Calculated properties

| Compound | Symmetry | Case | measured | Theory | Remark | Result |
|---|---|---|---|---|---|---|
| SnSi2Ge3 | I-4m2, no. 119 | - | - | MACE-MPA-0 (machine-learned potential) | - | lowest q = 0 optical phonon frequency ν_opt (minus sign if imaginary) 68.20 cm⁻¹ |
| Ta2WMoS8 | P1, no. 1 | P replacing S (site 2 of 8), 1 in 16 | - | GGA-PBE | doubtful: it includes the strain energy of another functional's geometry | ΔE_sub 2.08 eV |
| (10-10) L1₁-ordered PtCu surface | - | 6.3 Å film | - | GGA-PBEsol | - | N(E) within ~0.2 eV of E_F 0.864 states/eV per atom |
| MnP | Pnma | (001) surface, 5.8 Å film | bulk MnP (Pnma): band gap = 0 eV (a metal, no gap) | GGA-PBEsol | - | theoretical E_gap 0.00 eV |